Computed values

mBJ gives SnSi5N8 [Pm] a calculated largest gap near E_F of 4.173 eV and a calculated E_LUMO − E_HOMO of 4.173 eV.
Measurements on undoped Zr3N4 (cubic Th3P4 type, I-43d) find a band gap of 1.6 eV (direct; spectroscopy combined with theory, soft X-ray spectroscopy). HSE06 gives a Sr_Zr center in c-zirconium(IV) nitride [I-43d] (1 in 12) a calculated largest gap near E_F of 1.043 eV and a calculated E_LUMO − E_HOMO of 0.000 eV.
DD-PBE0 predicts that a V_S^0 center in Cs3RbS2 [P-4m2] (24-atom cell) has a calculated largest gap near E_F of 2.245 eV and a calculated E_LUMO − E_HOMO of 1.522 eV.
MVS gives an Y_Zr center (4-fold site) in Zr3TiO8 [Fmm2] (1 in 6) a calculated largest gap near E_F of 3.829 eV and a calculated E_LUMO − E_HOMO of 0.000 eV.
When GaAl2N3 (alloy, P63mc) is measured, the band gap is 4.87 eV (film, optical transmittance and reflectance). HSE06 gives GaAl2N3 [C2/m] a calculated largest gap near E_F of 4.314 eV and a calculated E_LUMO − E_HOMO of 4.314 eV.
GW (G0W0 from r2SCAN) predicts that CaInAlS4 [Cmcm] has a calculated largest gap near E_F of 3.079 eV and a calculated E_LUMO − E_HOMO of 3.079 eV.
Experimentally, undoped LiNbO3 (ferroelectric, R3c) has an optical gap of 3.78 eV (direct, optical absorption). revM06 gives a Hf_Nb center in lithium niobate [Pm] (1 in 6) (remark: doubtful) a calculated largest gap near E_F of 4.375 eV.
HISS gives a neutral Pb vacancy (site 2 of 3) in MgPb3Se2Te2 [R3m] (32-atom cell) a calculated largest gap near E_F of 1.144 eV and a calculated E_LUMO − E_HOMO of 0.000 eV.
mBJ predicts that Ge3Si3N8 [R3] has a calculated largest gap near E_F of 4.151 eV and a calculated E_LUMO − E_HOMO of 4.151 eV.
r2SCAN0 gives a V_Zn^0 center (site 1 of 2) in CdHgZnSe3 [P1] (24-atom cell) a calculated largest gap near E_F of 1.337 eV and a calculated E_LUMO − E_HOMO of 0.000 eV.
HSE06 gives a V_Ga^0 center (site 6 of 6) in InGa6P7 [R3m] (42-atom cell) (remark: doubtful: the moment doesn't fit the electron count, so bands are partly filled on this k-mesh) a calculated largest gap near E_F of 1.169 eV, a calculated E_LUMO − E_HOMO of 0.000 eV, a total spin moment per cell of 2 μB and a maximum site-projected spin moment of 0.329 μB.
MS2 predicts that a Te_Sn^0 center (next to 5 S and 1 Te) in Sn2Pt2S7Te [Cm] (24-atom cell) has a calculated largest gap near E_F of 0.331 eV and a calculated E_LUMO − E_HOMO of 0.331 eV.
HSE06+D3(BJ) gives HfSnTe4 [Cmc2_1] a calculated largest gap near E_F of 0.633 eV and a calculated E_LUMO − E_HOMO of 0.633 eV.
HSE06 gives Eu3GaO6 [Cmc21] a calculated largest gap near E_F of 3.305 eV, a calculated E_LUMO − E_HOMO of 3.305 eV and a maximum site-projected spin moment of 5.961 μB.
r²SCAN predicts that a neutral Zn vacancy (next to 2 S and 2 Se) in Cd3Zn3S4Se2 [P-4m2] (24-atom cell) (remark: doubtful: the moment doesn't fit the electron count, so bands are partly filled on this k-mesh) has a calculated largest gap near E_F of 1.401 eV and a calculated E_LUMO − E_HOMO of 0.000 eV.
HSE06 predicts that Cl substituting for O (next to 1 Ca, 1 Te and 1 Zr) in CaZr2TeO8 [Cmmm] (1 in 16) (remark: doubtful) has a calculated largest gap near E_F of 2.056 eV.